Calculated properties

Within DFT (PBEsol), monoclinic Pd₄Hf₃Lu [Cm, no. 8] is found to have a V/N of 19 Å³ per atom.
Within HSE12s, tetragonal Sn₃Ge₂C [I4̄m2, no. 119] (-2% uniaxial strain along [001]) is found to have a V/N of 24 Å³ per atom.
Within r2SCAN meta-GGA, orthorhombic Cr₂V₃ [Fmmm, no. 69] is found to have a V/N of 12 Å³ per atom.
tetragonal NbTi₂Si₂ [P4/mbm, no. 127] (+3% uniaxial strain along [110]) was studied in rev-vdW-DF2, where its V/N equals 16 Å³ per atom.
tetragonal Hf₂N (dihafnium nitride) [I4₁/amd, no. 141] was studied in r²SCAN+SOC, where its V/N equals 16 Å³ per atom.
Ta2VNi [P4/mmm] was studied in r2SCAN meta-GGA, where its V/N equals 15 Å³ per atom.
rhombohedral WSc₆O₁₂ [R3̄, no. 148] was studied in HSE06 hybrid DFT, where its V/N equals 11 Å³ per atom. Experiment gives it a volume of 11.64 Å³/atom (diffraction).
tetragonal AuPt₅ [P4/mmm, no. 123] was studied in r²SCAN+rVV10, where its V/N equals 15 Å³ per atom.